First-principles data

When CaIr2SiGe [I4mm] is calculated with HSE06, the computed band gap is 0.00 eV.
We ran HSEsol on LiGaSeS [I2_12_12_1] (-1.5% biaxial strain in the (001) plane) (remark: without LO-TO splitting) and found that its highest Γ-point phonon frequency is 392 cm⁻¹.
When VWAuPt [Pmmm] (on the lattice of VWRhPt) is calculated with LDA, the electronic density of states near the Fermi level (within about 0.2 eV) is 0.987 states/eV per atom and the Fermi-surface average of vF is 3.292 10⁵ m/s.
When Sc4ZrN4 [I4/m] is calculated with r2SCAN, the electronic density of states near the Fermi level (within about 0.2 eV) is 0.316 states/eV per atom.
We ran PET-MAD-S 1.6+D3(BJ) (machine-learned potential) on CuGa2AsS2 [I-4m2] (+2% uniaxial strain along [100]) and found that its atomic volume is 19.9 Å3/atom.
We ran WC on MgLu2Zn [Fm-3m] and found that its lowest zone-center optical phonon frequency (negative if imaginary) is 113.1 cm⁻¹.
We ran r2SCAN on PtCdAg2 [P-6m2] (remark: doubtful) and found that its electrical resistivity at 300 K is 5.7 uOhm cm.
We ran PBEsol on ceria (CeO2) [Fm-3m] (-2.4% biaxial strain in the (001) plane) and found that its computed lowest direct bandgap is 2.121 eV. In the lab, unstrained CeO2 (cubic fluorite, Fm-3m) shows a smallest direct gap of 3.27 eV (powder, UV-vis absorption).
When CsSrSb [P4/nmm] is calculated with PET-OMat-S+D3(BJ) (machine-learned potential), the second-order elastic constant C44 is 5.04 GPa, the Poisson's ratio (Voigt–Reuss–Hill average) is 0.294, the aggregate compressional wave velocity VP is 2.553 km s⁻¹, the polycrystalline shear wave velocity is 1.379 km s⁻¹ and the θD from elastic constants is 127.4 K.
When Al4P2AsSb [Pmm2] is calculated with r2SCAN, the electron effective mass is 0.28 m_e.
We ran PET-OMAD-S (machine-learned potential) on Rb2LiIrI6 [P-3m1] and found that its K0 is 9 GPa.
We ran r2SCAN+rVV10 on Bi3ScSe3Te3 [R3m] and found that its computed band gap is 1.01 eV.
We ran r2SCAN on NaIO3 [P6_3] and found that its atomic volume is 16.6 Å3/atom. As measured, NaIO3 (Pna21) has a volume of 14.94 Å³/atom (diffraction).
We ran PBEsol on Si2SeO3 [C2] (remark: doubtful: the cell and its end members may not have kept one structure) and found that its energy relative to the composition-weighted average of SiO2 and SiSe2 in their I-42d forms is 92.24 meV atom⁻¹.
We ran PET-MAD-S 1.6 (machine-learned potential) on Mg3CdPd6Si2 [R3m] and found that its shear modulus (VRH average) is 52.12 GPa, its Young's modulus E in the Hill approximation is 135.5 GPa, its frequency of the highest optical mode at Γ in the computed cell is 411.6 cm⁻¹, its Poisson's ratio (Voigt–Reuss–Hill average) is 0.300, its aggregate compressional wave velocity VP is 4.926 km s⁻¹ and its polycrystalline shear wave velocity is 2.634 km s⁻¹.
We ran PBEsol on Co5Al4Pb [P4/mmm] and found that its lowest zone-center optical phonon frequency (negative if imaginary) is 45.69 cm⁻¹.